1. SrMnF6 (space group P312), on the lattice of CaMnF6: HSE06 magnetic moment 0.38 μ_B/atom
2. Al3Ag3Co2 (space group P4/mmm, tetragonal), under 10 GPa pressure: r2SCAN+rVV10 magnetic moment 0.23 μ_B/atom
3. VZr3Se5Te3 (space group P3m1): r2SCAN+rVV10 magnetic moment 0.10 μ_B/atom
4. NbZr2CrN4 (space group I-4m2, tetragonal): PBEsol magnetic moment 0.36 μ_B/atom
5. Fe4Cd3Ge (space group P4/mmm): r²SCAN (remark: doubtful: it relaxed to a cell whose proportions differ from the given one's by over 8%) magnetic moment 1.39 μ_B/atom
6. CdMoF6 (space group R-3), +1.6% biaxial strain in the (0001) plane: AM05 magnetic moment 0.25 μ_B/atom
7. Fe2ScBa3O9 (space group P-3m1, trigonal): r²SCAN magnetic moment 0.47 μ_B/atom
8. Co8Hf (space group I4/mmm, tetragonal): PBEsol magnetic moment 1.21 μ_B/atom
9. Zn7CuO8 (space group P4/mmm), +2% biaxial strain in the (110) plane: WC magnetic moment 0.03 μ_B/atom
10. Np2Te5 (space group P4_2/nmc, tetragonal), uniaxially strained by +1.5% along [110]: r2SCAN+SOC magnetic moment 0.90 μ_B/atom
11. MgCoV2 (space group F-43m, cubic): PBEsol (remark: doubtful: a reported test of magnetic order or of stability may not show what is said of it) magnetic moment 0.73 μ_B/atom
12. FeCoPdNi (space group P2/m), +1% biaxial strain in the (001) plane, other dimensions held: LAK magnetic moment 1.49 μ_B/atom; vs measured: unstrained Fe0.25Co0.25Ni0.25Pd0.25 (alloy, Fm-3m): saturation moment per atom 1.458 μB (50 K, isothermal magnetization curve)
13. EuNiGa6 (space group P4/mmm): optPBE-vdW magnetic moment 0.85 μ_B/atom
14. CrIr3 (space group P63/mmc), +1.5% uniaxial strain along [0001]: LDA magnetic moment 0.00 μ_B/atom
15. L12 Pd3V, uniaxially strained by +3% along [001]: PBEsol magnetic moment 0.31 μ_B/atom
16. Tl4Fe5Mn (space group P4/mmm, tetragonal): HSE06 (remark: doubtful: the cell isn't fully relaxed) magnetic moment 2.05 μ_B/atom
17. Co6Ru5Mn (space group Cmmm, orthorhombic), keeping the MnFe5Co6 lattice: HSE06 magnetic moment 1.31 μ_B/atom
18. Mn2LaSr2O7 (space group I4mm, tetragonal), ferromagnetic (100) planes stacked antiferromagnetically: SOGGA11 magnetic moment 0.00 μ_B/atom
19. NiRb2F4 (space group I4/mmm, tetragonal), ↑↑ spin arrangement: WC magnetic moment 0.29 μ_B/atom
20. B2 MnPd (space group Pm-3m): OFR2 (remark: not the ground state) magnetic moment 2.22 μ_B/atom
21. MnCd4Se4Te (space group I-4, tetragonal): PBEsol+U magnetic moment 0.50 μ_B/atom
22. Ag2Mo (space group Immm, orthorhombic): r²SCAN (remark: doubtful) magnetic moment 0.40 μ_B/atom
23. CrMo2NbN2 (space group P4mm, tetragonal), (001) biaxial strain, ε = +2%: r²SCAN (remark: doubtful) magnetic moment 0.39 μ_B/atom
24. PdCo2SiO4 (space group Fmm2, orthorhombic): mBEEF magnetic moment 0.75 μ_B/atom
25. PtSn2VSe8 (space group P3m1, trigonal), uniaxially strained by -0.8% along [0001]: HSEsol magnetic moment 0.09 μ_B/atom
26. VNb3O8 (space group Pmmm, orthorhombic), ε = -2.4% along [100], all other strain components zero: r²SCAN magnetic moment 0.24 μ_B/atom
27. CoCu5Pd3 (space group Imm2): r²SCAN magnetic moment 0.28 μ_B/atom
28. PtFeTaTi (space group F-43m, cubic): BLYP magnetic moment 0.31 μ_B/atom
29. Cu3Ti2 (space group P4/nmm, tetragonal), (001) biaxial strain, ε = +2.4%: PBEsol magnetic moment 0.06 μ_B/atom
30. Ni5PdCo3Fe3 (space group Pmm2, orthorhombic): LDA magnetic moment 1.34 μ_B/atom
31. FeNi3 (space group I4/mmm, tetragonal): rVV10 magnetic moment 1.10 μ_B/atom; vs measured: FeNi3 (Cu3Au type, Pm-3m): saturation moment per atom 1.2 μB (0 K, ordered state)
32. GaNi2Eu (space group P6_3/mmc, hexagonal): HSE06 magnetic moment 1.82 μ_B/atom